First-principles data

Zn2PAt [I-42d, No. 122]
functional: HSE12
computed E_gap: 2.38 eV

Ba2In2O5 [C2/m], (001) surface, 11.9 Å film
functional: hybrid DFT (HSE06)
computed E_gap: 2.60 eV
experiment: Ba2In2O5 (Ima2): optical gap = 2.94 eV (at an unstated temperature, by diffuse reflectance spectroscopy, on a polycrystal)

HfNbTi3C5 [I4mm, No. 107]
functional: HSE12s
computed E_gap: 0.00 eV

TiMo [Pmmn, No. 59], (010) slab, thickness t = 7.9 Å
functional: WC
computed E_gap: 0.00 eV

Pb3CdS4 [Imm2], (100) surface, 6.1 Å film
functional: HSE12+SOC
computed E_gap: 1.18 eV

NiAu2In, slab model of the (100) surface, approximately 8 Å in thickness, {110}-oriented in the parent tetragonal frame, tin in place of the outermost indium
functional: hybrid DFT (HSE06)
computed E_gap: 0.00 eV

La2SnSe5 [Pbam, No. 55], (100) slab, thickness t = 4.0 Å
functional: hybrid DFT (HSE06)
computed E_gap: 1.54 eV
experiment: bulk La2SnSe5 (phase not stated): optical gap = 1.65 eV

Sc5Co4Pd [P4/mmm, No. 123], (101) slab, thickness t = 9.1 Å
functional: hybrid DFT (HSE06)
computed E_gap: 0.00 eV

AuInBi [P6_3mc, No. 186], (11-20) slab, thickness t = 6.7 Å
functional: rMS-RPBEl
computed E_gap: 0.00 eV

rocksalt lead polonide, (110) slab, thickness t = 9.3 Å
functional: hybrid DFT (HSE06)
computed E_gap: 0.98 eV

baddeleyite-type TaNO, (100) slab, thickness t = 9.8 Å
functional: DFT-PBEsol
computed E_gap: 1.61 eV
experiment: bulk TaNO (P21/c): band gap = 2.5 eV (approximate value)

PbTi2SnO6 [Amm2, No. 38]
functional: hybrid DFT (HSE06)
computed E_gap: 2.33 eV

MgSnFeF6 [C2, No. 5], (100) slab, thickness t = 7.9 Å
functional: hybrid DFT (HSE06)
computed E_gap: 3.81 eV

Bi2OS2 [P4/nmm, No. 129]
functional: rev-vdW-DF2
computed E_gap: 0.92 eV
experiment: optical gap = 0.99 eV (from a Tauc plot that assumes a direct transition, at an unstated temperature, by diffuse reflectance, on a powder)

VAlO3 [P2_1/m, No. 11], (100) slab, thickness t = 9.8 Å
functional: PBEsol+U
remark: not the ground state
computed E_gap: 1.53 eV

SrCuGe [I41md], (110) surface, 12.1 Å film
functional: hybrid DFT (HSE06)
computed E_gap: 0.00 eV